DFT results

Formula; Space group; System; Theory; Remark; V/N [Å³ per atom]; observed
rock-salt PbSe; -; -; GGA-PBEsol; -; 28; volume = 28.71 Å³/atom (diffraction)
intermetallic RuAl2; I4/mmm; biaxially strained by +1% in the (001) plane; GGA-PBEsol; -; 14; -
lanthanum iron platinum germanide LaFePtGe2; I-4m2; biaxially strained by -3% in the (001) plane; MACE-MPA-0 (machine-learned potential); -; 18; -
yttrium scandium indium nitride Y2ScInN4; R3m; -; LDA; -; 13; -
bismuth aluminum oxide BiAlO3; R-3c; at 2 gigapascals; PET-MAD-S 1.6 (machine-learned potential); -; 11; -
magnesium copper sulfide Mg4CuS5; I4/mmm; -; GGA-PBE; -; 18; -
Ba8Sb4OH2; I4/mmm; biaxially strained by +2.4% in the (001) plane; GGA-PBEsol; -; 35; -
magnesium iron zinc oxide MgFeZn8O10; P1; -; PBE+U; -; 12; -
PtS2; P-3m1; -1% biaxial strain in the (0001) plane; GFN1-xTB (tight binding); -; 16; unstrained PtS2 (P-3m1): volume = 18.26 Å³/atom (diffraction)
CsBrF6; R-3; -0.75% uniaxial strain along [0001]; PBE+D3(BJ); -; 18; unstrained CsBrF6 (R-3): volume = 17.48 Å³/atom (diffraction)
MnSnTa2O8; C2/m; +1.6% biaxial strain in the (100) plane; PET-OMat-S (machine-learned potential); -; 15; -
In2GaSbAs2; P3m1; uniaxially strained by -0.8% along [0001]; GGA-PBEsol; -; 28; -
barium yttrium indium selenide Ba2YInSe5; Cmc21; biaxially strained by +1.5% in the (001) plane; PET-OMat-S (machine-learned potential); -; 32; unstrained Ba2YInSe5 (Cmc21): volume = 29.37 Å³/atom (153 K, diffraction)
wurtzite BeSe; -; biaxially strained by +3% in the (0001) plane; GFN1-xTB (tight binding); -; 18; -
lead hafnium titanium oxide Pb2HfTiO6; P4mm; -; GGA-PBE; -; 14; -
Hf4C3N; Pm-3m; -; GGA-PBEsol; -; 12; -
titanium niobium nitride TiNb7N8; P2/m; -; WC; -; 11; -
LiCo2S2O2; Cm; biaxially strained by +2.4% in the (001) plane; GGA-PBEsol; -; 12; -
L10 NiFe; P4/mmm; -; GGA-PBE; -; 11; volume = 11.49 Å³/atom (diffraction)
strontium calcium platinum oxide SrCaPt3O8; R3m; -; GGA-PBE; -; 14; -
rhombohedral BaTiO3; R3m; biaxially strained by -2% in the (0001) plane; rigid-ion Morse (force field); doubtful; 12; unstrained BaTiO3 (R3m): volume = 12.84 Å³/atom (diffraction)
wurtzite CdSe; -; uniaxially strained by +3% along [0001]; LAK; -; 31; unstrained CdSe (P63mc): volume = 28.05 Å³/atom (diffraction)
ZrRuSi; P-62m; at 3 GPa; PET-MAD-S 1.6 (machine-learned potential); -; 16; ZrRuSi (P-62m) at ambient pressure: volume = 15.78 Å³/atom (diffraction)
indium telluride InTe; R3m; -; PBE+D3(BJ); -; 35; InTe (Fm-3m): volume = 29.22 Å³/atom (diffraction)
cobalt platinum nickel silicide CoPtNi2Si4; Pm; biaxially strained by -2% in the (001) plane; GGA-PBEsol; -; 12; -
scheelite-type BaMoO4; -; -; GGA-PBEsol; -; 16; volume = 16.67 Å³/atom (298 K, diffraction)
silver sodium oxide AgNaO; P4/mmm; at 2.5 gigapascals; PET-OMat-S (machine-learned potential); -; 15; AgNaO (I-4m2) at ambient pressure: volume = 17.37 Å³/atom (diffraction)
double perovskite Ba2FeMoO6; Fm-3m; -; GGA-PBE; -; 13; volume = 13.13 Å³/atom (diffraction)
yttrium scandium indium nitride YSc2In2N5; R-3m; biaxially strained by +1.6% in the (0001) plane; PET-OMAD-S (machine-learned potential); -; 13; -
TlAlPAs; Pmm2; -; PBEsol+D3; -; 24; -
Ga3As2Sb; P3m1; -; SevenNet-l3i5 (machine-learned potential); -; 26; -
intermetallic Nb5Mo3; R32; -; AM05; -; 17; -